1. α-zirconium nitride bromide: GW (G₀W₀@PBE) theoretical minimum vertical band gap 2.884 eV
2. SnS2 (Fd-3m): HSE06@PBE theoretical minimum vertical band gap 2.035 eV [measured: SnS2 (CdI2 type, P-3m1): smallest direct gap 2.88 eV (single crystal, forbidden direct transitions, optical absorption)]
3. hexagonal Ga₆N₅P (P6̄m2): HSE06@PBE theoretical minimum vertical band gap 0.983 eV
4. cubic perovskite strontium titanate, -3% equibiaxial strain in (111), other strain components zero: LDA theoretical minimum vertical band gap 2.110 eV [measured: unstrained SrTiO3 (Pm-3m): smallest direct gap 3.85 eV (spectroscopic ellipsometry at room temperature)]
5. Sn4S5Se3 (Cm), Cm order with 50% unlike pairs: PBEsol0 theoretical minimum vertical band gap 2.252 eV [measured: SnS1.25Se0.75 (alloy, P-3m1): optical gap 1.71 eV (300 K, piezoreflectance)]
6. pyrite-type titanium dioxide, pressurized to 3 GPa: PBE theoretical minimum vertical band gap 1.828 eV [measured: TiO2 (anatase, I41/amd) at ambient pressure: smallest direct gap 3.98 eV (experiment quoted from earlier work)]
7. hawleyite (cadmium sulfide): GW (G₀W₀@PBE) theoretical minimum vertical band gap 1.929 eV [measured: band gap 2.42 eV (sphalerite, 298 K)]
8. InSe, sheet, +1.5% biaxial strain in its plane: TPSS theoretical minimum vertical band gap 1.436 eV
9. tetragonal Sc₂TaVO₈ (I4̄): PBEsol theoretical minimum vertical band gap 2.488 eV
10. orthorhombic Pb₃HfSn₂O₉ (Cmmm), using the Pb₃HfTi₂O₉ cell parameters: PBE theoretical minimum vertical band gap 2.737 eV
11. elpasolite (dipotassium sodium hexafluoroaluminate), under biaxial strain of +1% in the (110) plane: PBEsol theoretical minimum vertical band gap 6.928 eV
12. monoclinic Ga₂AlPAs₂ (Pm): HSE06@PBE theoretical minimum vertical band gap 1.966 eV
13. WSSe (P-6m2), on the lattice of ReSSe: rVV10 theoretical minimum vertical band gap 0.655 eV [measured: WSSe (alloy, P63/mmc): optical gap 1.77 eV (1 layer, micro-photoluminescence peak)]
14. phenacite-type germanium nitride: HSE06@PBE theoretical minimum vertical band gap 3.635 eV
15. rhombohedral lead metaniobate (PbNb₂O₆) (R3), +1.5% equibiaxial strain in (0001), other strain components zero: PBE0@PBE theoretical minimum vertical band gap 5.199 eV
16. zinc-blende GaAs (F-43m), -4.5% uniaxial strain along [111], other dimensions held: HSE06@PBE theoretical minimum vertical band gap 0.888 eV [measured: unstrained GaAs (zincblende, F-43m): band gap 1.4 eV]
17. orthorhombic GeSc₂SeTe₃ (Imm2), pressurized to 1.5 GPa: PBE theoretical minimum vertical band gap 0.231 eV
18. monoclinic In₂ScAlN₄ (Cm), -1% [100] uniaxial strain: r2SCAN+rVV10 theoretical minimum vertical band gap 1.843 eV
19. InAlSb2 (P3m1): GW (G₀W₀@LDA) theoretical minimum vertical band gap 0.799 eV
20. trigonal In₃GaSe₄ (P3m1), under biaxial strain of +2% in the (101̄0) plane: HSE06@PBE theoretical minimum vertical band gap 0.896 eV
21. GaAl4P5 (R3m): r2SCAN theoretical minimum vertical band gap 2.609 eV
22. hexagonal MgGa₂SiO₆ (P6̄m2), pressurized to 1.5 GPa: HSE03 theoretical minimum vertical band gap 1.877 eV
23. 4H-silicon carbide (P6₃mc), +2.4% equibiaxial strain in (0001), other strain components zero: HSE06@PBE theoretical minimum vertical band gap 4.321 eV [measured: unstrained SiC (cubic, F-43m): smallest direct gap 6.0 eV (300 K)]
24. WMoS3Se (P3m1): rVV10 theoretical minimum vertical band gap 0.959 eV